{"compound": "intermetallic Ag₂CuSn", "space_group": "Pmm2, no. 25", "method": "DFT (PBE)", "a-axis length [angstrom]": 4.718, "unit-cell parameter b [angstrom]": 5.987, "cell length c [angstrom]": 5.074, "density [g/cm3]": 9.222, "average nearest-neighbor distance [angstrom]": 2.876, "d_min(Ag–first shell) [angstrom]": 2.856}
{"compound": "Ba3TaTi2O9", "space_group": "P4/mmm", "system": "-1% biaxial strain in the (001) plane", "method": "DFT (PBEsol)", "density of states N(E) averaged over approximately E_F ± 0.4 eV [states/eV per atom]": 0.181, "E_strained − E_unstrained [meV per atom]": 3.416, "direction-averaged in-plane stress σ_ip (positive for tension) [GPa]": -4.015}
{"compound": "intermetallic AgCd", "space_group": "P4/mmm, no. 123", "method": "PET-OMat-S (machine-learned potential)", "remark": "doubtful: it relaxed to a cell whose proportions differ from the given one's by over 8%", "stiffness matrix element C44 [GPa]": 31.81, "polycrystalline Poisson's ratio ν (Hill average)": 0.362, "aggregate compressional wave velocity V_P [km/s]": 3.175, "isotropic aggregate V_S [km/s]": 1.475, "Debye temperature Θ_D from the average sound velocity [K]": 183.9}
{"compound": "bct elemental tin", "space_group": "I4/mmm, no. 139", "system": "-3.6% strain applied along the [100] axis", "experiment": "unstrained Sn (I4/mmm): volume = 29.51 Å³/atom (diffraction)", "method": "DFT (PBEsol)", "average volume per atom [Å3/atom]": 26.1}